Pb2SnRuO6 [P4/mmm] (at 9 GPa) was studied in MACE-MPA-0 (machine-learned potential), where its volume equals 12.8 Å³/atom.
Within HSE06, tetragonal Hf2ZrSiO8 [I-4m2, no. 119] (+1.5% (001) biaxial strain, out-of-plane dimension fixed) is found to have a theoretical E_g (direct) of 5.945 eV.
Within PBEsol, hexagonal V2STe2 [P-6m2, no. 187] (strained +5.4% in shear between [1-100] and [11-20]) is found to have a spin polarization near E_F of -52.20 %, a largest local magnetic moment (spin contribution) of 1.102 μ_B, a strain energy E_s of 3.680 meV/atom and a shear stress τ of 1.220 GPa.
orthorhombic Ti2Ta2NbVC6 [Amm2, no. 38] was studied in optB88-vdW, where its density of states N(E) averaged over approximately E_F ± 0.4 eV equals 0.397 states/eV per atom.
Within PBE, orthorhombic Fe7PdB4 [Amm2, no. 38] (external pressure of 2.5 GPa) is found to have a volume of 9.4 Å³/atom.
tetragonal Pb2GaVO6 [P4/mmm, no. 123] (external pressure of 12 GPa) was studied in PBEsol, where its volume equals 11.2 Å³/atom.
Within PBE, hexagonal VTaSe4 [P-6m2, no. 187] (spins antiparallel between neighbouring (10-10) planes) is found to have a largest local magnetic moment (spin contribution) of 0.315 μ_B.
tetragonal Pb2ZrTiO6 [P4/mmm, no. 123] was studied in PBEsol (remark: doubtful), where its direction-averaged hole mass m_h (harmonic mean) equals 0.457 m0.
Within GFN1-xTB (tight binding), hexagonal ZrMoS4 [P-6m2, no. 187] (+1% (0001) biaxial strain) (remark: doubtful: it relaxed to a cell whose proportions differ from the given one's by over 8%) is found to have a strain energy E_s of 2.117 meV/atom and a mean in-plane normal stress in the tension-positive convention of 1.680 GPa.
Within PET-MAD-S 1.6 (machine-learned potential), Cs2SnPbI6 [P4/mmm] is found to have a G_Hill of 7.53 GPa, a VRH-averaged elastic modulus E of 19.41 GPa, an elastic modulus C11 of 24.97 GPa, an elastic modulus C12 of 16.47 GPa, an elastic modulus C13 of 4.63 GPa and an elastic modulus C33 of 36.80 GPa.
trigonal GaBAs2 [P3m1, no. 156] was studied in PBEsol, where its formation energy from the elements equals 0.04 eV atom⁻¹.
An atomically thin sheet of NbSeSCl2 (in the unit cell of NbSeSBr2) was studied in PBE, where its E_vac − E_CBM equals 3.82 eV.
Within GW (G0W0 from PBEsol), 4H-GeC (input structure in space group P63mc) is found to have a theoretical E_g of 2.85 eV.
Within PBEsol, trigonal Hg4SSe2Te [P3m1, no. 156] is found to have a volume of 29.3 Å³/atom.
Within RPBE, monoclinic Pb4S3Se [P2/c, no. 13] (remark: doubtful) is found to have a direction-averaged hole mass m_h (harmonic mean) of 0.139 m0.
Within MACE-MPA-0 (machine-learned potential), rhombohedral KSe3I [R3m, no. 160] is found to have a formation energy from the elements of -0.31 eV atom⁻¹.
VWN2 [Pmm2] was studied in PBE+rVV10L, where its density of states N(E) averaged over approximately E_F ± 0.2 eV equals 0.481 states/eV per atom and its average Fermi velocity equals 3.836 10⁵ m/s.
Pb2TeS [P4/mmm] (+1.8% shear strain between [110] and [001]) was studied in HSE06, where its theoretical E_g equals 0.59 eV.
Within PBE, trigonal In4P3Sb [P3m1, no. 156] (in the unit cell of In4As3Sb) is found to have an elastic modulus C44 of 21.11 GPa.
tetragonal Cs2LiBiCl6 [P4/mmm, no. 123] was studied in LDA, where its formation energy from the elements equals -1.72 eV atom⁻¹.
cubic La2O3 was studied in r2SCAN, where its CBM effective mass equals 0.68 m0.
Within PBE, tetragonal Zn4GeSiO8 [I-4, no. 82] (remark: doubtful) is found to have a direction-averaged hole mass m_h (harmonic mean) of 3.232 m0.
Within PBE, rhombohedral Sn4CdS3Te2 [R3m, no. 160] (in the unit cell of Sn4GeS3Te2) (remark: doubtful: the gap is so narrow that the bands may be crossed or inverted) is found to have a theoretical E_g (direct) of 0.380 eV.
Within PBEsol, ZrTi9Ge6 [Amm2] (-1.6% biaxial strain in the (010) plane) is found to have a volume of 15.7 Å³/atom.
Within PBEsol, orthorhombic Cd2ZnTe3 [Cmc21, no. 36] (+2% (010) biaxial strain, out-of-plane dimension fixed) is found to have a CBM effective mass of 0.06 m0.
monoclinic BiMnS3 [C2/m, no. 12] was studied in r2SCAN+rVV10 (remark: doubtful: it includes the strain energy of another functional's geometry), where its formation energy from the elements equals -0.55 eV atom⁻¹.
Within vdW-DF-cx, hexagonal WSSe [P-6m2, no. 187] (-1% (0001) biaxial strain) is found to have a theoretical E_g of 0.92 eV. Experimentally, WSSe (P3m1) has an optical gap of 1.9 eV (film, 1 layer, 0 K, photoluminescence).
tetragonal CoPdNi2 [I-4m2, no. 119] was studied in PBEsol, where its density of states N(E) averaged over approximately E_F ± 0.2 eV equals 1.232 states/eV per atom, its average Fermi velocity equals 2.690 10⁵ m/s, its spin polarization near E_F equals -74.20 %, its largest local magnetic moment (spin contribution) equals 1.801 μ_B, its ħω_p (directional average) equals 6.101 eV and its basal-plane Drude plasma energy ħω_p equals 6.259 eV.
SiGe5N8 [Pm] was studied in PBEsol, where its CBM effective mass equals 0.29 m0.
hexagonal ScBN2 [P-6m2, no. 187] was studied in rev-vdW-DF2, where its volume equals 14.2 Å³/atom.
orthorhombic BaFe2S3 [Cmcm, no. 63] was studied in PBEsol, where its volume equals 19.0 Å³/atom. In the lab, it shows a volume of 21.70 Å³/atom (diffraction).
tetragonal SnSi3 [P-4m2, no. 115] (+2% (110) biaxial strain, out-of-plane dimension fixed) was studied in PBEsol (remark: doubtful: the gap is so narrow that the bands may be crossed or inverted), where its theoretical E_g equals 0.06 eV.